DFT results

## In2Ga3AsSb4 in Imm2, (010) surface plane, 4.4 Å film
PBEsol results
calculated E_g^dir: 0.472 eV

## BiInS3 in Pnma, (001) surface plane, 13.0 Å film
r²SCAN+SOC results
calculated E_g^dir: 1.736 eV
observed: BiInS3 (Pnma): band gap 1.3 eV (film, 500 nm, optical absorption)

## Sr3Al2O6 in I4/mmm, (101) surface, 11.0 Å film
sX-LDA results
calculated E_g^dir: 4.224 eV
observed: bulk Sr3Al2O6 (Pa-3): band gap 6.3 eV

## La2S3 in C2/m, (010) surface plane, 12.6 Å film
HSE06 results
calculated E_g^dir: 3.288 eV
observed: bulk La2S3 (γ, Th3P4-defect structure, I-43d): optical gap 2.9 eV

## BaCdAsF in P4/nmm, (100) surface plane, 13.1 Å film
r2SCAN results
calculated E_g^dir: 1.349 eV

## LaAs2 in P21/c, (001) surface, 15.2 Å film
r2SCAN results
calculated E_g^dir: 0.544 eV

## In3GaP3Sb in Amm2, (010) surface plane, 20.9 Å film
HISS results
calculated E_g^dir: 1.014 eV

## Al5NAs4 in Cm
HISS results
calculated E_g^dir: 1.776 eV

## BaSn5Te6 in C2/m, (010) surface plane, 13.6 Å film
r²SCAN+SOC results
calculated E_g^dir: 0.677 eV

## LaOH in F-43m, (110) surface plane, 7.9 Å film
HSE12s results
calculated E_g^dir: 4.324 eV

## BaMgS2 in Pnma, (100) surface plane, 10.7 Å film
r²SCAN+SOC results
calculated E_g^dir: 1.905 eV

## MgCuAs in P63mc, (11-20) surface plane, 8.2 Å film
mTASK results
calculated E_g^dir: 0.645 eV

## In3PSb2 in Cm, (010) surface, 13.4 Å film
HSE06 results
calculated E_g^dir: 1.095 eV

## MgTl2SiSe4 in I-42m, (100) surface, 11.9 Å film
HSE06 results
calculated E_g^dir: 1.546 eV

## MgSnP in R-3m
HSE06 results
remark: doubtful
calculated E_g^dir: 0.217 eV

## Sc3NO3 in P21/m, (010) surface plane, 7.8 Å film
HSE12 results
calculated E_g^dir: 3.243 eV